Calculated properties

- Hf6RuRh5 (Cmmm): r2SCAN Hf 5d projected DOS at the Fermi level (states/eV per Hf atom) 0.71, Ru 4d projected DOS at the Fermi level (states/eV per Ru atom) 0.51, Rh 4d projected DOS at the Fermi level (states/eV per Rh atom) 0.73
- triclinic C8H8CuF6N4Sb (No. 2): r2SCAN+rVV10 electron effective mass 34.00 m_e
- monoclinic Ni3 Pt4 Rh2 (No. 12): r2SCAN ΔH_f -0.1 eV per atom
- monoclinic As2 Co1 Ni1 Zr4 (No. 6): r2SCAN modulus of rigidity 83.1 GPa, elastic modulus (E) 209 GPa, Poisson's coefficient ν 0.26, density 7.42 g/cm^3, K 144 GPa, elastic anisotropy index Aᵁ 0.29
- hexagonal As2 Au1 Cu1 Sr2 (No. 187): r2SCAN (remark: metallic, and in good metals electrons carry most of the heat) bulk modulus divided by modulus of rigidity 1.63, v_l 4.10 km s⁻¹, S-wave velocity V_S 2.38 km s⁻¹, average sound velocity 2.64 km s⁻¹, θ_Debye 274 K, κ_min 0.60 W/m-K
- Cs2ThCl6 (P-3m1): r2SCAN+rVV10 average volume per atom 33 Å3/atom; vs observed: volume 33.68 Å³/atom (diffraction)
- monoclinic Ac1 I1 N2 Pu1 (No. 11): r2SCAN+rVV10 shifted to the HSE06 gap static refractive index n(0) 2.50, high-frequency relative permittivity 6.27, refractive index at a wavelength of 589 nm 2.66, long-wavelength refractive-index anisotropy 0.304, 589 nm birefringence 0.473, photon energy at which the direct absorption coefficient reaches 1 μm⁻¹ 1.88 eV
- monoclinic B2 S6 Sr3 (No. 15): r2SCAN C44 19.6 GPa, C55 30.7 GPa, C66 22.1 GPa, C15 3.0 GPa, C25 -6.2 GPa, C35 -0.2 GPa
- tetragonal S2 Ta3 (No. 139): r2SCAN+rVV10 interband ε_2 at 3 eV 9.0, interband ε_2 at 5 eV 11
- monoclinic Gd2 O11 Te4 (No. 15): r2SCAN shifted to the HSE06 gap refractive index at 589 nm at 46° to the c axis 2.01, index of refraction along b at a wavelength of 589 nm 2.15, index of refraction at 31° to the a-axis for a wavelength of 589 nm 2.26
- monoclinic manganese titanate (No. 12): r2SCAN+U shifted to the HSE06 gap static refractive index n(0) 2.13, high-frequency relative permittivity 4.54, refractive index at a wavelength of 589 nm 2.20, long-wavelength refractive-index anisotropy 0.049, 589 nm birefringence 0.055, Abbe value 22; vs observed: MnTiO3 (pyrophanite): refractive index 2.48 (at 589 nm, single listed index); MnTiO3 (pyrophanite, R-3): size of the birefringence 0.27 (at 589 nm)
- trigonal Ca2 N2 Sr1 (No. 164): r2SCAN C11 131 GPa, C12 53.7 GPa, C13 51.4 GPa, C33 79.4 GPa, C44 50.6 GPa, C14 -28.7 GPa